{"formula": "Zr₃CuAu₅Al₃", "sg": "Imm2, No. 44", "xc": "r²SCAN", "theoretical density [g/cc]": 11.11, "avg. NN distance rNN [Å]": 2.681, "a-axis length [Å]": 4.625, "cell parameter along the b axis [Å]": 13.80, "c-axis length [Å]": 6.573, "mean bond length between the Cu site and its 14 nearest neighbours [Å]": 3.025}
{"formula": "RbHgBiBrCl₅", "sg": "P1, No. 1", "xc": "r²SCAN", "theoretical density [g/cc]": 3.950, "avg. NN distance rNN [Å]": 2.699, "a-axis length [Å]": 7.067, "cell parameter along the b axis [Å]": 7.091, "c-axis length [Å]": 7.200, "average distance d_avg from Br to the 2 nearest atoms [Å]": 2.811}
{"formula": "Mn₆Bi₃SeS₂", "sg": "C2/m, No. 12", "xc": "r²SCAN", "theoretical density [g/cc]": 7.142, "avg. NN distance rNN [Å]": 2.690, "a-axis length [Å]": 6.617, "cell parameter along the b axis [Å]": 11.45, "c-axis length [Å]": 7.099, "β angle of the conventional unit cell [°]": 108.1}
{"formula": "CsSnTe3", "sg": "P-1", "xc": "GGA-PBEsol", "theoretical density [g/cc]": 5.161, "avg. NN distance rNN [Å]": 2.965, "a-axis length [Å]": 7.600, "cell parameter along the b axis [Å]": 7.844, "c-axis length [Å]": 8.370, "⟨dNN⟩ for Te [Å]": 2.759}
{"formula": "TiNbB4", "sg": "Pmma", "case": "2 + 2 superlattice", "xc": "r²SCAN", "theoretical density [g/cc]": 5.728, "avg. NN distance rNN [Å]": 1.971, "a-axis length [Å]": 3.070, "cell parameter along the b axis [Å]": 3.272, "c-axis length [Å]": 10.62, "average distance d_avg from Ti to the 12 nearest atoms [Å]": 2.400}
{"formula": "SnO2", "sg": "Ama2", "experiment": "SnO2 (cassiterite, P42/mnm): density 6.99 g/cm³ (gem-quality mineral)", "xc": "r²SCAN", "theoretical density [g/cc]": 3.673, "avg. NN distance rNN [Å]": 1.945, "a-axis length [Å]": 9.699, "cell parameter along the b axis [Å]": 9.749, "c-axis length [Å]": 5.765, "mean bond length between the Sn site and its 4 nearest neighbours [Å]": 1.946}
{"formula": "ordered BeHg₀.₅Zn₀.₅Te₂", "sg": "Cm, No. 8", "xc": "HSE", "theoretical density [g/cc]": 6.102, "avg. NN distance rNN [Å]": 2.518, "a-axis length [Å]": 14.16, "cell parameter along the b axis [Å]": 4.224, "c-axis length [Å]": 7.335, "β angle of the conventional unit cell [°]": 99.83}
{"formula": "K₂CaZrS₄", "sg": "P2/m, No. 10", "xc": "HSE", "theoretical density [g/cc]": 2.821, "avg. NN distance rNN [Å]": 2.757, "a-axis length [Å]": 6.937, "cell parameter along the b axis [Å]": 3.936, "c-axis length [Å]": 7.616, "β angle of the conventional unit cell [°]": 107.1}
{"formula": "ordered Sc₀.₆₂₅Ga₀.₃₇₅N", "sg": "Pmmm, No. 47", "xc": "HSE", "theoretical density [g/cc]": 5.313, "avg. NN distance rNN [Å]": 2.163, "a-axis length [Å]": 3.110, "cell parameter along the b axis [Å]": 6.196, "c-axis length [Å]": 8.855, "mean bond length between the Ga site and its 6 nearest neighbours [Å]": 2.190}
{"formula": "TiSiO₄", "sg": "I4₁/amd, No. 141", "xc": "r²SCAN", "theoretical density [g/cc]": 3.989, "avg. NN distance rNN [Å]": 1.679, "a-axis length [Å]": 6.279, "c-axis length [Å]": 5.911, "average distance d_avg from Ti to the 8 nearest atoms [Å]": 2.100}
{"formula": "MgSb₂O₆", "sg": "P3̄1m, No. 162", "experiment": "a = 5.116, c = 4.538 Å (powder XRD); MgSb2O6 (bystromite, P42/mnm): density 5.7 g/cm³", "xc": "HSE", "theoretical density [g/cc]": 5.745, "avg. NN distance rNN [Å]": 2.005, "a-axis length [Å]": 5.163, "c-axis length [Å]": 4.555, "mean bond length between the Sb site and its 6 nearest neighbours [Å]": 1.983}
{"formula": "ordered Si₀.₅Sn₀.₁₂₅Ge₀.₃₇₅", "sg": "P1, No. 1", "xc": "HSE", "theoretical density [g/cc]": 4.112, "avg. NN distance rNN [Å]": 2.403, "a-axis length [Å]": 5.665, "cell parameter along the b axis [Å]": 5.665, "c-axis length [Å]": 6.916, "average distance d_avg from Ge to the 4 nearest atoms [Å]": 2.469}